First-principles data

When HgNiY (Cmcm, No. 63) is calculated with r2SCAN meta-GGA, the bulk modulus B is 82 GPa.

We ran r²SCAN+rVV10 on Na<sub>2</sub>BSO<sub>4</sub>F<sub>3</sub> (P-1, No. 2) and found that its bulk modulus B is 35 GPa.

We ran r²SCAN+rVV10 on Ba2NbO4 (I4/mmm) and found that its bulk modulus B is 129 GPa.

When NaAlH4 (I41/a) is calculated with r²SCAN+rVV10, the bulk modulus B is 22 GPa.

We ran r2SCAN meta-GGA on Ga<sub>6</sub>Fe<sub>6</sub>Sm (Immm, No. 71) and found that its bulk modulus B is 119 GPa.

We ran r2SCAN meta-GGA on BiNiO4 (I41md) and found that its bulk modulus B is 151 GPa.

We ran r2SCAN meta-GGA on Ti<sub>15</sub>ZnN<sub>16</sub> (Im-3m, No. 229) and found that its bulk modulus B is 290 GPa.

When In<sub>2</sub>SbSe (P4/mmm, No. 123) is calculated with r2SCAN meta-GGA, the bulk modulus B is 58 GPa.

When Zn<sub>2</sub>Na<sub>2</sub>S<sub>3</sub> (C2/c, No. 15) is calculated with r²SCAN+rVV10, the bulk modulus B is 46 GPa.

When In<sub>2</sub>Pt<sub>2</sub>Sc (Pmmn, No. 59) is calculated with r2SCAN meta-GGA, the bulk modulus B is 119 GPa.

When Be<sub>2</sub>ZnBaO<sub>4</sub> (P-62c, No. 190) is calculated with DFT (PBEsol), the bulk modulus B is 128 GPa.

We ran r2SCAN meta-GGA on GaHo (Cmcm, No. 63) and found that its bulk modulus B is 75 GPa.

We ran r2SCAN meta-GGA on Na2ZnS2 (Ibam) and found that its bulk modulus B is 36 GPa.

When Al<sub>2</sub>CuNa<sub>2</sub> (R-3m, No. 166) is calculated with r2SCAN meta-GGA, the bulk modulus B is 20 GPa.

We ran r²SCAN+U+rVV10 on V4O7 (P-1) and found that its bulk modulus B is 221 GPa.

We ran r2SCAN meta-GGA on Co<sub>4</sub>LaCaAs<sub>4</sub> (P4/mmm, No. 123) and found that its bulk modulus B is 95 GPa.

When ScAl2B6 (P6/mmm) is calculated with r2SCAN meta-GGA, the bulk modulus B is 196 GPa.

We ran r2SCAN meta-GGA on CCTO (CCTO) and found that its bulk modulus B is 228 GPa. Experiment gives CaCu3Ti4O12 (Im-3) a bulk modulus of 212 GPa (powder, energy-dispersive X-ray diffraction to 46 GPa at room temperature).

We ran r2SCAN meta-GGA on BaZnBO<sub>3</sub>F (P-6, No. 174) and found that its bulk modulus B is 92 GPa.

We ran r2SCAN meta-GGA on Ta4Nb2W3 (P-3m1) and found that its bulk modulus B is 230 GPa.

When Bi<sub>3</sub>Te<sub>2</sub>S (P-3m1, No. 164) is calculated with r²SCAN+rVV10, the bulk modulus B is 33 GPa.

We ran r²SCAN+rVV10 on Sn<sub>4</sub>Mg<sub>7</sub>Sr<sub>3</sub> (C2/m, No. 12) and found that its bulk modulus B is 41 GPa.

We ran r2SCAN meta-GGA on NbTiB<sub>4</sub> (P6/mmm, No. 191) and found that its bulk modulus B is 278 GPa.

We ran r2SCAN meta-GGA on SrPt2As2 (P21/c) and found that its bulk modulus B is 104 GPa.